First-principles data

Crystal & Space group & Case & Method & Result & experiment \\
\hline
BaNi2V2O8 & R-3 & - & HSE06 hybrid DFT & lattice constant a 5.006 Å; lattice constant c 23.01 Å & a = 5.028, c = 22.345 Å \\
NaAgV2O4F4 & P2/c & Pb substituting for Ag, 1 in 4 & r2SCAN meta-GGA & lattice constant a 10.31 Å; lattice constant b 5.854 Å; lattice constant c 4.990 Å; mean distance from the doped site to its 6 nearest neighbours 2.489 Å; change in volume per atom 1.814 % & - \\
PdCrO$_4$ & I4$_1$md, #109 & - & r2SCAN meta-GGA & lattice constant a 6.317 Å; lattice constant c 6.011 Å & - \\
Sc$_9$Ga$_3$O$_2$ & P$\bar{3}$m1, #164 & point defect Zn$_{\mathrm{Ga}}$ (site 2 of 2), sublattice concentration 1/6 & r2SCAN meta-GGA & lattice constant a 6.161 Å; lattice constant c 7.560 Å; mean distance from the doped site to its 12 nearest neighbours 3.084 Å; change in volume per atom 0.030 % & - \\
Hf$_3$ZrTiSe$_9$Cl & - & sheet, two dopants in close proximity & DFT (PBEsol) & lattice constant a 7.313 Å; lattice constant b 15.90 Å; height between the outermost atoms 3.330 Å; shortest distance between the two Cl atoms 3.448 Å & - \\
ZrCuGeAs & P4/nmm, #129 & - & r2SCAN meta-GGA & lattice constant a 3.712 Å; lattice constant c 9.665 Å & a = 3.716, c = 9.564 Å (single crystal, single-crystal X-ray diffraction) \\
CaLa$_3$Pd$_{12}$ & P4/mmm, #123 & - & r2SCAN meta-GGA & lattice constant a 4.182 Å; lattice constant c 16.70 Å & - \\
PdCu4Sb & F-43m & Li substituting for Cu, 1 in 16 & r2SCAN meta-GGA & lattice constant a 6.912 Å; mean distance from the doped site to its 6 nearest neighbours 2.451 Å; change in volume per atom -0.083 % & - \\
MgCdZn2Se4 & Cm & P substituting for Se (next to 1 Cd, 1 Mg and 2 Zn), 1 in 16 & r2SCAN meta-GGA & lattice constant a 13.67 Å; lattice constant b 4.112 Å; lattice constant c 7.169 Å; mean distance from the doped site to its 4 nearest neighbours 2.409 Å; change in volume per atom -0.716 % & - \\
Pt$_6$PdAl & P4/mmm, #123 & point defect Co$_{\mathrm{Pd}}$, sublattice concentration 1/4 & r2SCAN meta-GGA & lattice constant a 3.906 Å; lattice constant c 7.795 Å; mean distance from the doped site to its 12 nearest neighbours 2.753 Å; change in volume per atom -0.490 % & - \\
BeZn$_3$S$_4$ & P$\bar{4}$3m, #215 & point defect Cd$_{\mathrm{Zn}}$, sublattice concentration 1/12 & r2SCAN meta-GGA & lattice constant a 5.289 Å; mean distance from the doped site to its 4 nearest neighbours 2.490 Å; change in volume per atom 1.708 % & - \\
AgCu2SbSe4 & I-42m & Si substituting for Sb, 1 in 4 & r2SCAN meta-GGA & lattice constant a 5.814 Å; lattice constant c 11.14 Å; mean distance from the doped site to its 4 nearest neighbours 2.313 Å; change in volume per atom -2.561 % & - \\
KSrBr$_3$ & Cmcm, #63 & - & HSE06 hybrid DFT & lattice constant a 4.463 Å; lattice constant b 14.66 Å; lattice constant c 11.12 Å; density 3.345 g/cm³; mean distance to the nearest neighbour 3.097 Å; shortest distance between two atoms 3.036 Å & - \\
europium hydride chloride & P4/nmm, #129 & - & DFT (PBEsol) & lattice constant a 3.913 Å; lattice constant c 6.790 Å & a = 4.074, c = 6.896 Å (PbFCl type) \\
K$_2$BeO$_2$ & P2$_1$/c, #14 & point defect N$_{\mathrm{O}}$ (next to 1 Be), sublattice concentration 1/16 & DFT (PBEsol) & lattice constant a 7.049 Å; lattice constant b 5.759 Å; lattice constant c 10.48 Å; mean distance from the doped site to its nearest neighbour 1.591 Å; change in volume per atom 0.987 % & - \\
CsO$_3$Br & R3m, #160 & point defect S$_{\mathrm{Br}}$, sublattice concentration 1/9 & HSE06 hybrid DFT & lattice constant a 6.567 Å; lattice constant c 8.571 Å; mean distance from the doped site to its 3 nearest neighbours 1.472 Å; change in volume per atom 0.098 % & - \\